formula, symmetry, case, theory, remark, result, measured
In3TeSeS, Cm, "sheet, 2 layers", r2SCAN+D3(BJ)-ATM, doubtful, electron affinity 4.3 eV, -
Al₂NP (11-20), "P3m1, trigonal", 12.2 Å slab, DFT-PBE, -, electron affinity 4.2 eV, -
AlC₃Ti₂W₂, "P3m1, trigonal", "point defect Ge_Al (next to 6 Al and 6 Ti), 25% Ge substitution", DFT-r2SCAN, -, lattice constant a 3.055 Å; lattice constant c 23.50 Å; mean distance from the doped site to its 12 nearest neighbours 2.899 Å; change in volume per atom -0.394 %, -
MgZnSe2, R3m, "neutral Zn vacancy, 28-atom cell", DFT-PBEsol, -, mean outward shift of the defect site's first shell of neighbours -0.044 Å; largest shift of a host atom 0.242 Å, -
InGaAl2Sb4, Cm, "(010) surface, 4.4 Å film", DFT-r2SCAN, -, computed smallest direct gap 1.664 eV, -
CsI, Fm-3m, "(110) surface, 10.8 Å film", SCAN, -, electron affinity 1.2 eV, CsI (Pm-3m): electron affinity 0.1 eV
tetragonal NaNbO3, P4/mbm, -, DFT-PBE, -, highest zone-centre vibration of the computed cell 855.6 cm⁻¹, -
wurtzite HgTe, "P6₃mc, hexagonal", -, DFT-PBEsol, -, volume 35 Å³/atom, HgTe (F-43m): volume 34.01 Å³/atom (diffraction)
C₂MoTa, "P-6m2, hexagonal", -, DFT-PBE, -, density of states within about 0.4 eV of the Fermi level 0.508 states/eV per atom, -
SnGeBi4Se8, Cm, "sheet, 1 layer", r2SCAN+D3(BJ), -, energy of formation -0.3 eV/atom, -
B₂O₇SrTi₂, "R32, rhombohedral", -, DFT-PBE, -, net moment 0.2 μB/atom, -
ordered Hf₀.₅Zr₀.₅GeO₄, "I-4, tetragonal", -, DFT-r2SCAN, doubtful: it includes the strain energy of another functional's geometry, energy of formation -2.9 eV/atom, -